First-principles data

InGaSbAs (R3m); r2SCAN meta-GGA; cell volume per atom 28.9 A^3/atom
tetragonal Sc2InGaN4 (I4/mmm), under biaxial strain of +1.5% in the (001) plane; MACE-MPA-0 (machine-learned potential); cell volume per atom 11.7 A^3/atom
AgGaS2 (R3m); PW91; cell volume per atom 19.6 A^3/atom [experiment: AgGaS2 (I-42d): volume = 21.15 Å³/atom (diffraction)]
Al2PAs (Cm); DFT (PBE); cell volume per atom 22.1 A^3/atom
orthorhombic Ba2SrTi3O9 (Cmm2), under biaxial strain of -3.6% in the (010) plane; DFT (PBEsol); cell volume per atom 11.8 A^3/atom
orthorhombic CoNi2Si6 (Cmmm); DFT-LDA; cell volume per atom 12.5 A^3/atom
monoclinic Sn2CSiO8 (C2), under biaxial strain of +1% in the (100) plane; DFT (PBE); cell volume per atom 14.5 A^3/atom
monoclinic Ca5ZnO6 (P2/m); r2SCAN meta-GGA; cell volume per atom 13.2 A^3/atom
Pb3HgSnS5 (I4mm), at 2 GPa; vdW-DF-cx; cell volume per atom 24.3 A^3/atom
monoclinic InAlGa2S6 (Cm), uniaxial strain ε = +1.5% along [010]; DFT (PBEsol); cell volume per atom 20.1 A^3/atom
orthorhombic Cu2InAlO4 (Imm2), under biaxial strain of -2% in the (100) plane; SevenNet-l3i5+D3(BJ) (machine-learned potential); cell volume per atom 11.6 A^3/atom
LaGdO2Se (P3m1); DFT (PBE); cell volume per atom 19.6 A^3/atom
tetragonal Cd3SSe2 (I-4m2); r2SCAN meta-GGA; cell volume per atom 27.7 A^3/atom
tetragonal EuCo9P4 (I4/mcm); PBE+U; cell volume per atom 12.0 A^3/atom
rhombohedral MgZn4O5 (R3m), pressure: 5 GPa; DFT (PBE); cell volume per atom 12.0 A^3/atom
orthorhombic WZrSi2 (Pmc2_1); SevenNet-0 (machine-learned potential); cell volume per atom 16.1 A^3/atom
trigonal CoNiSi (P3m1); MACE-MPA-0 (machine-learned potential); cell volume per atom 10.7 A^3/atom
rhombohedral Hf2Zr3O10 (R-3m), pressure: 2.5 GPa; SevenNet-0+D3(BJ) (machine-learned potential); cell volume per atom 10.9 A^3/atom
hexagonal SiGe3 (P-6m2), uniaxial strain ε = +2% along [1-100]; DFT (PBEsol); cell volume per atom 22.4 A^3/atom
trigonal Se (selenium) (P3_121); revPBE+D3; cell volume per atom 26.0 A^3/atom [experiment: volume = 27.10 Å³/atom (diffraction)]
monoclinic HfTi (C2); DFT (PBE); cell volume per atom 20.0 A^3/atom
tetragonal Sr2TiRuO6 (P4/mmm); DFT (PBEsol) (remark: doubtful); cell volume per atom 11.8 A^3/atom
orthorhombic Ag12Sn3Sb (Pmm2); DFT (PBEsol); cell volume per atom 18.3 A^3/atom
monoclinic CsK2V8O17 (Cm); PBE+U; cell volume per atom 13.4 A^3/atom
hexagonal NiHI (P6_3/mmc); SevenNet-0 (machine-learned potential) (remark: doubtful: it relaxed to a cell whose proportions differ from the given one's by over 8%); cell volume per atom 17.3 A^3/atom
GaB5P3As3 (P3m1); PET-OMAD-S (machine-learned potential); cell volume per atom 13.7 A^3/atom
cubic MnZn (Pm-3m); r2SCAN meta-GGA (remark: doubtful); cell volume per atom 14.4 A^3/atom [experiment: volume = 14.47 Å³/atom (diffraction)]
Mg2TlZn (F-43m); PBEsol+D3(BJ)-ATM; cell volume per atom 20.0 A^3/atom
B2 MgAg (Pm-3m), at 8 GPa; DFT (PBEsol); cell volume per atom 16.2 A^3/atom [experiment: MgAg (Pm-3m) at ambient pressure: volume = 18.00 Å³/atom (diffraction)]
monoclinic InGaAlN3 (Cc), uniaxial strain ε = +1.6% along [010]; DFT (PBE); cell volume per atom 12.7 A^3/atom
cubic K2GaBO4 (F-43m), pressure: 5 GPa; r2SCAN meta-GGA; cell volume per atom 12.9 A^3/atom
tetragonal AgAl3 (P4/mmm); MACE-MPA-0 (machine-learned potential); cell volume per atom 16.7 A^3/atom